Computed values

Al4CoIr (Cmmm); r2SCAN; N(E) within ~0.2 eV of E_F 0.353 states/eV per atom
HfAl2SrO6 (P4/mmm); PBE; cell volume per atom 10.2 Å^3/atom
2H-GaSb, [0001] axis strained uniaxially by -0.5%; PBE; average lateral strain 0.083 %
WMo2ReS8 (P3m1), +2% biaxial strain in the (0001) plane; PBE+D3(BJ); cell volume per atom 17.7 Å^3/atom
L12 Ni3Mn (Pm-3m), -0.5% biaxial strain in the (111) plane; PBE; magnetization M 1.14 μB/atom [measured: unstrained Ni3Mn (Cu3Au type, Pm-3m): saturation moment per atom 1.1 μB (0 K, ordered)]
ZnNd2O4 (I4/mmm); SevenNet-0 (machine-learned potential); cell volume per atom 14.2 Å^3/atom
Pt2CuAl5 (Pm), +3% biaxial strain in the (010) plane; r2SCAN; cell volume per atom 14.7 Å^3/atom
NbAs (I4_1md), under biaxial strain of -1.2% in the (001) plane; CHGNet 0.3.0 (machine-learned potential); cell volume per atom 17.8 Å^3/atom [measured: unstrained NbAs (I41md): volume 17.39 Å³/atom (diffraction)]
Sb (Im-3m); MACE-MPA-0 (machine-learned potential); cell volume per atom 26.8 Å^3/atom [measured: Sb (R-3m): volume 29.99 Å³/atom (78 K, diffraction)]
ZrP2S6 (Fdd2), +2.4% biaxial strain in the (100) plane; PBEsol; electron effective mass 1.60 m_e
Cr5B2Si (I4/mcm); PET-OMat-S (machine-learned potential); cell volume per atom 10.1 Å^3/atom
Ti2LaCsO6 (P4/mmm); PBE; cell length a 4.028 Å; length of lattice vector c 7.926 Å; crystal density 5.985 g/cm³; mean distance to the closest neighbouring atom 2.152 Å
LaReSbBi (I4/mmm); MACE-MPA-0 (machine-learned potential); lowest q = 0 optical phonon frequency ν_opt (minus sign if imaginary) -85.85 cm-1
Ni2CoRuSi8 (P2/m); r2SCAN+rVV10; N(E) within ~0.4 eV of E_F 0.263 states/eV per atom
TaAs (Fm-3m); PW91; N(E) within ~0.2 eV of E_F 0.768 states/eV per atom; average Fermi velocity 6.245 10⁵ m/s
wurtzite SiGe (P63mc), +2.4% biaxial strain in the (10-10) plane; r2SCAN; lowest q = 0 optical phonon frequency ν_opt (minus sign if imaginary) 83.48 cm-1